Computed values

* ScAlN2 (#12), Pb_Al (site 2 of 2), 1 in 6: SCAN calculated widest gap near the Fermi level 0.890 eV, calculated gap between filled and empty levels 0.000 eV
* InGa2Al3As6 (#6): vdW-DF-cx calculated widest gap near the Fermi level 0.869 eV, calculated gap between filled and empty levels 0.869 eV
* Li5TiP3 (#2), neutral V_Li (site 2 of 3), 36-atom cell: DFT-PBE calculated widest gap near the Fermi level 0.706 eV, calculated gap between filled and empty levels 0.000 eV
* calcium fluoride (#225), neutral V_Ca, 24-atom cell: DFT-PBEsol calculated widest gap near the Fermi level 7.376 eV, calculated gap between filled and empty levels 0.000 eV [expt.: undoped CaF2 (Fm-3m): optical gap = 11.11 eV (single crystal, synchrotron normal-incidence reflectance)]
* Al5PAs4 (#8), Ge_Al (site 1 of 5), 1 in 15: DFT-HSE06 calculated widest gap near the Fermi level 1.457 eV, calculated gap between filled and empty levels 0.000 eV
* Ga5AlPAs5 (#156): DFT-PBE calculated widest gap near the Fermi level 0.488 eV, calculated gap between filled and empty levels 0.488 eV
* Al2Se3 (Cc), Te substituting for Se (site 1 of 3), 1 in 18: HSE06@PBE calculated widest gap near the Fermi level 2.352 eV, calculated gap between filled and empty levels 2.352 eV [expt.: undoped Al2Se3 (Cc): band gap = 3.1 eV]
* sphalerite (zinc sulfide), neutral H_i, 32-atom cell: DFT-PBE calculated widest gap near the Fermi level 1.935 eV, calculated gap between filled and empty levels 0.269 eV [expt.: undoped ZnS (cubic, F-43m): band gap = 3.68 eV (298 K)]
* SiGe5N8 (#82), neutral V_Ge (site 1 of 2), 28-atom cell: DFT-HSE06 (remark: doubtful) calculated widest gap near the Fermi level 1.468 eV
* CaPbMo2O8 (#82), Cl_O (site 1 of 2), 12.5% Cl: HSE06@PBE calculated widest gap near the Fermi level 1.944 eV, calculated gap between filled and empty levels 1.799 eV, net spin moment of the cell 1 μB, largest spin moment on one atom 0.720 μB
* Pb4CdSTe4 (#8), neutral Cd_Pb (site 1 of 4), 30-atom cell: SCAN calculated widest gap near the Fermi level 0.697 eV, calculated gap between filled and empty levels 0.697 eV
* WMoSeTe3 (#164): optB88-vdW calculated widest gap near the Fermi level 0.339 eV, calculated gap between filled and empty levels 0.339 eV
* In3AlO6 (#146), neutral Al_In (site 2 of 3), 40-atom cell: HSE06@PBE calculated widest gap near the Fermi level 3.046 eV, calculated gap between filled and empty levels 3.046 eV
* TiSiC2 (#8), Sb_Si (site 4 of 5), 20% Sb: HSE03 calculated widest gap near the Fermi level 0.894 eV, calculated gap between filled and empty levels 0.000 eV
* hafnium silicate (#65): DFT-PBE calculated widest gap near the Fermi level 1.786 eV, calculated gap between filled and empty levels 1.786 eV [expt.: HfSiO4 (amorphous): band gap = 6.0 eV]
* kieserite-type MgH2SeO5 (C2/c): HSE06@PBE calculated widest gap near the Fermi level 5.746 eV, calculated gap between filled and empty levels 5.746 eV